DFT results

SrTaAsO6 [P312], at 300 K by r²SCAN -> lattice thermal conductivity 5.2 W/(m K), isotopically pure lattice thermal conductivity 5.2 W/(m K), lattice thermal conductivity in 100 nm grains 3.7 W/(m K), lattice thermal diffusivity 2.3 mm²/s, isochoric heat capacity 2.26 MJ/(m³ K), heat capacity weighted anharmonic linewidth percent of frequency 1.9
Gd2W3O12 (gadolinium tungstate) [C2/c], 300 K by r²SCAN -> lattice thermal conductivity 1.9 W/(m K), isotopically pure lattice thermal conductivity 1.9 W/(m K), lattice thermal conductivity in 100 nm grains 1.6 W/(m K), lattice thermal diffusivity 0.87 mm²/s, isochoric heat capacity 2.22 MJ/(m³ K), heat capacity weighted anharmonic linewidth percent of frequency 2.7
ThOS (thorium oxide sulfide) [P4/nmm], 600 K by r²SCAN -> lattice thermal conductivity 4.9 W/(m K), isotopically pure lattice thermal conductivity 4.9 W/(m K), lattice thermal conductivity in 100 nm grains 3.5 W/(m K), lattice thermal diffusivity 2.2 mm²/s, isochoric heat capacity 2.24 MJ/(m³ K), heat capacity weighted anharmonic linewidth percent of frequency 3.0
BiSnBS4 [P21], at 300 K by r²SCAN+rVV10 -> lattice thermal conductivity (a) 0.63 W/(m K), lattice thermal conductivity (b) 1.3 W/(m K), lattice thermal conductivity (c) 0.49 W/(m K)
Bi2NiMnO6 [C2/c], at 300 K by r²SCAN+U -> lattice thermal conductivity (a) 2.6 W/(m K), lattice thermal conductivity (b) 2.5 W/(m K), lattice thermal conductivity (c) 2.5 W/(m K)
Ba3MnSb2O9 [C2/c], 300 K by r²SCAN+U -> lattice thermal conductivity 1.7 W/(m K), isotopically pure lattice thermal conductivity 1.7 W/(m K), lattice thermal conductivity in 100 nm grains 1.6 W/(m K), lattice thermal diffusivity 0.75 mm²/s, isochoric heat capacity 2.30 MJ/(m³ K), heat capacity weighted anharmonic linewidth percent of frequency 3.5
Mg2ZnSeS2 [Cmc21], 600 K by r²SCAN -> lattice thermal conductivity 5.3 W/(m K), isotopically pure lattice thermal conductivity 5.3 W/(m K), lattice thermal conductivity in 100 nm grains 3.2 W/(m K), lattice thermal diffusivity 3.0 mm²/s, isochoric heat capacity 1.77 MJ/(m³ K), heat capacity weighted anharmonic linewidth percent of frequency 2.5
B20 manganese monogermanide, 300 K by r²SCAN (remark: metallic, and in good metals electrons carry most of the heat; the lattice part leaves out scattering by electrons, so may be too high) -> lattice thermal conductivity 3.6 W/(m K), isotopically pure lattice thermal conductivity 3.6 W/(m K), lattice thermal conductivity in 100 nm grains 2.6 W/(m K), lattice thermal diffusivity 1.3 mm²/s, isochoric heat capacity 2.73 MJ/(m³ K), heat capacity weighted anharmonic linewidth percent of frequency 2.0
bismuth gallium oxide (Bi3Ga5O12) [Ia-3d], 300 K by r²SCAN -> lattice thermal conductivity 1.5 W/(m K), isotopically pure lattice thermal conductivity 1.5 W/(m K), lattice thermal conductivity in 100 nm grains 1.3 W/(m K), lattice thermal diffusivity 0.56 mm²/s, isochoric heat capacity 2.68 MJ/(m³ K), heat capacity weighted anharmonic linewidth percent of frequency 5.7
CuF3 (copper trifluoride) [P6322], 300 K by r²SCAN -> lattice thermal conductivity (a) 13 W/(m K), lattice thermal conductivity (b) 13 W/(m K), lattice thermal conductivity (c) 21 W/(m K)
δ-GaSe [P63mc], at 300 K by r²SCAN+rVV10 -> lattice thermal conductivity 17 W/(m K), isotopically pure lattice thermal conductivity 18 W/(m K), lattice thermal conductivity in 100 nm grains 7.9 W/(m K), lattice thermal diffusivity 11 mm²/s, isochoric heat capacity 1.59 MJ/(m³ K), heat capacity weighted anharmonic linewidth percent of frequency 0.71; vs experiment: GaSe (phase not stated): thermal conductivity 9 W/(m K) (in the basal plane)
YSb5O12 [R-3m], 300 K by r²SCAN -> lattice thermal conductivity (a) 1.4 W/(m K), lattice thermal conductivity (b) 1.4 W/(m K), lattice thermal conductivity (c) 0.99 W/(m K)
walstromite (BaCa2Si3O9), 600 K by r²SCAN -> lattice thermal conductivity 1.5 W/(m K), isotopically pure lattice thermal conductivity 1.5 W/(m K), lattice thermal conductivity in 100 nm grains 1.4 W/(m K), lattice thermal diffusivity 0.55 mm²/s, isochoric heat capacity 2.76 MJ/(m³ K), heat capacity weighted anharmonic linewidth percent of frequency 4.3
Rb2SiAs2 [Ibam], 300 K by r²SCAN+rVV10 -> lattice thermal conductivity (a) 0.99 W/(m K), lattice thermal conductivity (b) 0.80 W/(m K), lattice thermal conductivity (c) 2.6 W/(m K)
Ba4As2S [I-42d], 300 K by r²SCAN+rVV10 -> lattice thermal conductivity 1.1 W/(m K), isotopically pure lattice thermal conductivity 1.1 W/(m K), lattice thermal conductivity in 100 nm grains 0.84 W/(m K), lattice thermal diffusivity 0.88 mm²/s, isochoric heat capacity 1.20 MJ/(m³ K), heat capacity weighted anharmonic linewidth percent of frequency 2.7
CuAl2Cr3S8 [R3m], at 300 K by r²SCAN -> lattice thermal conductivity (a) 12 W/(m K), lattice thermal conductivity (b) 12 W/(m K), lattice thermal conductivity (c) 11 W/(m K)
Al2CO [R-3m], at 300 K by r²SCAN -> lattice thermal conductivity (a) 15 W/(m K), lattice thermal conductivity (b) 15 W/(m K), lattice thermal conductivity (c) 18 W/(m K)
titanite-type CaGe2O5 [C2/c], 300 K by r²SCAN -> lattice thermal conductivity 7.1 W/(m K), isotopically pure lattice thermal conductivity 7.1 W/(m K), lattice thermal conductivity in 100 nm grains 5.1 W/(m K), lattice thermal diffusivity 2.7 mm²/s, isochoric heat capacity 2.65 MJ/(m³ K), heat capacity weighted anharmonic linewidth percent of frequency 2.0
bismuth aluminum oxide (BiAlO3) [Pmc21], 300 K by r²SCAN -> lattice thermal conductivity (a) 6.4 W/(m K), lattice thermal conductivity (b) 3.7 W/(m K), lattice thermal conductivity (c) 3.1 W/(m K)
YbTaO4 [P2/c], at 300 K by r²SCAN -> lattice thermal conductivity (a) 7.1 W/(m K), lattice thermal conductivity (b) 4.2 W/(m K), lattice thermal conductivity (c) 7.2 W/(m K)
SrRuSbO6 [P312], at 300 K by r²SCAN -> lattice thermal conductivity 8.0 W/(m K), isotopically pure lattice thermal conductivity 8.1 W/(m K), lattice thermal conductivity in 100 nm grains 5.5 W/(m K), lattice thermal diffusivity 3.6 mm²/s, isochoric heat capacity 2.19 MJ/(m³ K), heat capacity weighted anharmonic linewidth percent of frequency 1.2
copper chromium selenide (Cu4CrSe4) [I-42m], 300 K by r²SCAN (remark: metallic, and in good metals electrons carry most of the heat; the lattice part leaves out scattering by electrons, so may be too high) -> lattice thermal conductivity 2.8 W/(m K), isotopically pure lattice thermal conductivity 2.8 W/(m K), lattice thermal conductivity in 100 nm grains 1.5 W/(m K), lattice thermal diffusivity 1.4 mm²/s, isochoric heat capacity 2.03 MJ/(m³ K), heat capacity weighted anharmonic linewidth percent of frequency 4.6
calcium hafnium vanadium oxide (CaHfV2O8) [I-4m2], 300 K by r²SCAN -> lattice thermal conductivity (a) 4.4 W/(m K), lattice thermal conductivity (b) 4.4 W/(m K), lattice thermal conductivity (c) 5.0 W/(m K)
Mg3MoN4 [Pmn21], at 300 K by r²SCAN -> lattice thermal conductivity (a) 41 W/(m K), lattice thermal conductivity (b) 34 W/(m K), lattice thermal conductivity (c) 43 W/(m K)
CaGe(BO3)2 [R-3], at 300 K by r²SCAN -> lattice thermal conductivity 13 W/(m K), isotopically pure lattice thermal conductivity 13 W/(m K), lattice thermal conductivity in 100 nm grains 8.3 W/(m K), lattice thermal diffusivity 5.2 mm²/s, isochoric heat capacity 2.53 MJ/(m³ K), heat capacity weighted anharmonic linewidth percent of frequency 1.1
Ca3Ru2O7 [Cmc21], at 600 K by r²SCAN -> lattice thermal conductivity (a) 3.0 W/(m K), lattice thermal conductivity (b) 3.0 W/(m K), lattice thermal conductivity (c) 3.4 W/(m K)
AgFeO2 (silver iron oxide) [C2/c], 300 K by r²SCAN+U -> lattice thermal conductivity 8.3 W/(m K), isotopically pure lattice thermal conductivity 8.3 W/(m K), lattice thermal conductivity in 100 nm grains 7.0 W/(m K), lattice thermal diffusivity 3.0 mm²/s, isochoric heat capacity 2.77 MJ/(m³ K), heat capacity weighted anharmonic linewidth percent of frequency 3.0
platinum indium oxide (PtIn8O8) [Fm-3m], 300 K by r²SCAN -> lattice thermal conductivity 12 W/(m K), isotopically pure lattice thermal conductivity 12 W/(m K), lattice thermal conductivity in 100 nm grains 5.3 W/(m K), lattice thermal diffusivity 5.4 mm²/s, isochoric heat capacity 2.20 MJ/(m³ K), heat capacity weighted anharmonic linewidth percent of frequency 1.8
tantalum vanadium oxide (Ta2VO6) [C2/m], 300 K by r²SCAN+U -> lattice thermal conductivity (a) 5.4 W/(m K), lattice thermal conductivity (b) 6.5 W/(m K), lattice thermal conductivity (c) 4.2 W/(m K)
yttrium scandium oxide (Y3ScO6) [Cmc21], 600 K by r²SCAN -> lattice thermal conductivity (a) 2.4 W/(m K), lattice thermal conductivity (b) 2.3 W/(m K), lattice thermal conductivity (c) 3.1 W/(m K)
La2B4O9 [P-1], 600 K by r²SCAN -> lattice thermal conductivity 3.1 W/(m K), isotopically pure lattice thermal conductivity 3.1 W/(m K), lattice thermal conductivity in 100 nm grains 2.4 W/(m K), lattice thermal diffusivity 0.92 mm²/s, isochoric heat capacity 3.34 MJ/(m³ K), heat capacity weighted anharmonic linewidth percent of frequency 2.7
ZnSnP2 (zinc tin diphosphide) [P-4m2], 300 K by r²SCAN -> lattice thermal conductivity (a) 50 W/(m K), lattice thermal conductivity (b) 50 W/(m K), lattice thermal conductivity (c) 45 W/(m K); vs experiment: ZnSnP2 (I-42d): thermal conductivity 4.2 W/(m K) (polycrystal, 300 K, flash thermal diffusivity)